When MgCd4Se5 (I-4m2) is calculated with PBEsol, the theoretical smallest valence-to-conduction band gap at the same k-point is 0.781 eV. When NaCl-type sodium bromide is calculated with HSE06, the theoretical smallest valence-to-conduction band gap at the same k-point is 5.463 eV. Experimentally, NaBr (Fm-3m) has a band gap of 7.1 eV. When the (10-11) facet of C (carbon) (R-3) (slab thickness 7.1 Å, H-passivated) is calculated with HSE06@PBE, the theoretical smallest valence-to-conduction band gap at the same k-point is 5.132 eV. In experiments on bulk C (diamond, Fd-3m), the smallest direct gap is 7.02 eV (single crystal, 295 K, reflectance). When BiSb3Se2Te4 (Cm) is calculated with HSE06 (remark: doubtful: the gap is so narrow that the bands may be crossed or inverted), the theoretical smallest valence-to-conduction band gap at the same k-point is 0.058 eV. When MgZn2Te3 (P3m1) is calculated with SCAN, the theoretical smallest valence-to-conduction band gap at the same k-point is 1.751 eV. We ran HSEsol on the (11-20) surface of BaYbPBr (R3m) (8.9 Å film) (remark: 4f levels left out) and found that its theoretical smallest valence-to-conduction band gap at the same k-point is 1.848 eV. When the (001) surface of TiO2 (Pnma) (13.6 Å film) is calculated with PBE, the theoretical smallest valence-to-conduction band gap at the same k-point is 2.666 eV. When bulk TiO2 (anatase, I41/amd) is measured, the smallest direct gap is 3.98 eV (experiment quoted from earlier work). We ran HSE06@PBE on the (010) facet of Cd3Se2S (Cmc21) (slab thickness = 3.7 Å) and found that its theoretical smallest valence-to-conduction band gap at the same k-point is 2.661 eV. When the (0001) facet of α-quartz silicon dioxide (P3121) (slab thickness = 9.2 Å) is calculated with PBE, the theoretical smallest valence-to-conduction band gap at the same k-point is 3.635 eV. Measurements on bulk SiO2 (P42/mnm) find an optical gap of 8.75 eV (single crystal, 290 K, optical absorption threshold). When the (100) facet of SiGeN2O (P21) (slab thickness = 9.5 Å) is calculated with r2SCAN, the theoretical smallest valence-to-conduction band gap at the same k-point is 3.630 eV. We ran PBEsol on the (11-20) facet of GeSiC2 (R3m) (slab thickness 9.5 Å, H-passivated) and found that its theoretical smallest valence-to-conduction band gap at the same k-point is 2.042 eV. When GaAl2P3 (Imm2) is calculated with WC, the theoretical smallest valence-to-conduction band gap at the same k-point is 1.784 eV.